DFT results

Task: estimate the revPBE result for a (001)-oriented surface of galena (PbS) (thickness t = 5.9 Å).
Answer: electron affinity 2.6 eV
As measured, PbS (Fm-3m) has an electron affinity of 4.6 eV (300 K).

Q: What does PBEsol give for the (001) Ir2SbAsS2 surface (P21) (thickness t = 17.7 Å)?
A: The electron affinity is 4.6 eV.

Q: What does HSE06@PBE give for the (100) surface of beta-Ga2O3 (C2/m) (18.2 Å film)?
A: The electron affinity is 4.7 eV.
In experiments on it, the electron affinity is 4 eV (single crystal, (100) face, photoemission spectroscopy).

Q: What does PBE give for the (11-20) surface of Si2CGe (P3m1) (3.5 Å film)?
A: The electron affinity is 4.4 eV.

Task: estimate the PBE result for the (11-20) hexagonal diamond Si surface (P63/mmc) (H-terminated 5.7 Å slab).
Answer: electron affinity 3.0 eV

Task: estimate the LDA+SOC result for an atomically thin sheet of CdI2-type MgI2 (1L).
Answer: electron affinity 3.1 eV

Q: What does optB88-vdW give for an atomically thin sheet of SnHfO3?
A: The electron affinity is 1.9 eV.

Q: What does PBE give for the (100) SrSnN2 surface (P4/nmm) (thickness t = 4.0 Å)?
A: The electron affinity is 3.0 eV.

Q: What does optB88-vdW give for the (010) PdSeS surface (Pca21) (thickness t = 11.4 Å)?
A: The electron affinity is 4.5 eV.

Q: What does HSEsol give for the (100) surface of AuPS4 (I-4) (16.4 Å film)?
A: The electron affinity is 5.5 eV.

Task: estimate the PBE result for the (100) InAl2P3 surface (Cmc21) (thickness t = 17.9 Å).
Answer: electron affinity 3.9 eV

Q: What does PBEsol give for an atomically thin sheet of Pb3GeI8?
A: The electron affinity is 3.9 eV.

Task: estimate the WC result for a (110)-oriented surface of roquesite (CuInS2) (thickness t = 3.9 Å).
Answer: electron affinity 4.1 eV
As measured, CuInS2 (chalcopyrite, I-42d) has an electron affinity of 4.04 eV.

Task: estimate the HSE06@PBE result for the (11-20) Ga2PAs surface (P3m1) (thickness t = 5.9 Å).
Answer: electron affinity 4.3 eV

Task: estimate the WC result for the (001) K2NiF4-type Sr2TiO4 surface (thickness t = 12.5 Å).
Answer: electron affinity 1.6 eV

Task: estimate the r²SCAN result for the (10-10) MgTe surface (P63mc) (thickness t = 12.0 Å).
Answer: electron affinity 3.4 eV